| Compound | Symmetry | Case | lab value | Functional | Remark | Result |
|---|---|---|---|---|---|---|
| SrCuSeF | P4/nmm | +1.5% biaxial strain in the (001) plane | - | DFT-PBEsol | doubtful | hole effective mass (harmonic mean over directions) 0.629 m0 |
| vanadium ditelluride (VTe$_2$) | R3m | at 1 GPa | - | PBEsol+DMFT | - | largest long-lived d-shell local moment in the paramagnetic state 0.753 μB; largest equal-time local magnetic moment of any d shell 2.014 μB; QP mass enhancement 1.747 |
| CuNiAl | P3m1 | - | - | PET-OMat-S (machine-learned potential) | - | cell volume per atom 12.6 Å^3/atom |
| C$_5$H$_6$N$_2$O$_4$ | P-1 | at 6 GPa | - | N12-SX | - | calculated minimum vertical band gap 4.369 eV |
| cesium tetrafluoroantimonate(III) (CsSbF$_4$) | C2 | - | - | DFT-HSE06 | - | calculated band gap E$_g$ 5.66 eV |
| Ba$_2$MnNbO$_6$ | Fm-3m | - | - | DFT-PBEsol | not the ground state | total magnetic moment per atom 0.39 μB/atom |
| Hf$_2$VS$_6$ | R-3 | at 1 GPa | - | r²SCAN+D3(BJ) | - | volume change -2.620 % |
| BaZn$_2$Si | Pmmn | - | - | BEEF-vdW | - | density of states within about 0.2 eV of the Fermi energy 0.405 states/eV per atom; ΔE relative to R3m -9.41 meV/atom |
| antifluorite dimagnesium carbide | - | -2% uniaxial strain along [111] | - | DFT-PBEsol | - | E(ε) − E(0) 2.589 meV/atom; σ (uniaxial, tension positive) -3.175 GPa |
| YWN3 | C2/m | - | - | DFT-HSE06 | - | enthalpy of formation -1.02 eV/atom |
| Co$_3$PtAl$_2$ | Cm | - | - | AM05 | - | density of states within about 0.2 eV of the Fermi energy 1.038 states/eV per atom; spin polarization around the Fermi energy -34.66 %; maximum spin magnetic moment on a single atom 0.991 μB |
| LiAu4 | Immm | - | - | SevenNet-l3i5 (machine-learned potential) | without LO-TO splitting | highest optical phonon frequency at Γ 362 1/cm |
| RhPd8 | I4/mmm | +2.25% biaxial strain in the (001) plane, other dimensions held | - | PET-OMAD-S (machine-learned potential) | - | E(ε) − E(0) 18.32 meV/atom; mean in-plane stress σ$_∥$ (positive = tensile) 8.157 GPa |
| K2LaYO4 | P2/m | - | - | SevenNet-0+D3(BJ) (machine-learned potential) | - | Voigt–Reuss–Hill shear modulus 38.71 GPa; Young's modulus E in the Hill approximation 99.58 GPa; Voigt-Reuss-Hill Poisson ratio ν$_{VRH}$ 0.286; aggregate compressional wave velocity V$_P$ 5.386 km/s; polycrystalline transverse sound velocity 2.947 km/s; Debye temperature derived from elastic moduli 378.8 K |
| W$_4$IrRhAl$_6$ | P-3m1 | - | - | DFT-r2SCAN | - | density of states within about 0.4 eV of the Fermi energy 0.387 states/eV per atom |
| β-tungsten monoboride | Cmcm | - | WB (I41/amd): volume 10.27 Å³/atom (diffraction) | DFT-HSE06 | - | cell volume per atom 10.3 Å^3/atom |
| Ru$_2$NiSnSi$_2$ | P4/mmm | - | - | DFT-HSE06 | - | enthalpy of formation -0.44 eV/atom |
| Pd$_3$Pt$_2$Ni$_3$ | R3m | - | - | DFT-PBEsol | - | calculated band gap E$_g$ 0.00 eV |
| Ge6SSe4Te | Cm | at 1.5 GPa | - | DFT-PBEsol | doubtful: the gap is so narrow that the bands may be crossed or inverted | calculated band gap E$_g$ 0.10 eV |
| La$_2$FeAlO$_6$ | P4/mmm | - | - | DFT-HSE06 | - | calculated band gap E$_g$ 2.39 eV |
| Pd$_5$Ni$_2$Sb | I4/mmm | - | - | DFT-PBEsol | - | cell volume per atom 14.2 Å^3/atom |
| UPd5Al2 | I4/mmm | +2.25% biaxial strain in the (110) plane, other dimensions held | - | PBEsol+SOC | - | density of states within about 0.2 eV of the Fermi energy 1.061 states/eV per atom; maximum spin magnetic moment on a single atom 1.676 μB; magnitude of the largest atomic orbital magnetic moment 3.023 μB |
| stannite copper zinc germanium sulfide | - | - | band gap 2.25 eV (stannite, 300 K, direct) | DFT-HSE06 | - | calculated band gap E$_g$ 1.67 eV |
| Pb$_3$Te$_2$Br$_2$ | C2/m | - | - | DFT-r2SCAN | - | m$_e$* 0.24 m0 |